[optB88-vdW] cotunnite HfO2 [Pnma]: calculated Eg^dir = 3.432 eV [observed: HfO2 (monoclinic, P21/c): smallest direct gap 5.61 eV (powder, 300 K, diffuse reflectance)]
[SevenNet-l3i5 (machine-learned potential)] Fe5CoPt6 [Immm]: V/N = 13.9 Å³ per atom
[r²SCAN] Ba3Zn2Sn4 [C2/m, no. 12], -1% biaxial strain in the (001) plane: largest Sn–ligand distance in the first coordination shell = 2.913 Å, relative change in the (001) interplanar spacing = 0.500 %
[HSE06] ordered Cs0.5Rb1.5PBr5 [Pmm2, no. 25], at 1.5 GPa: V/N = 33.8 Å³ per atom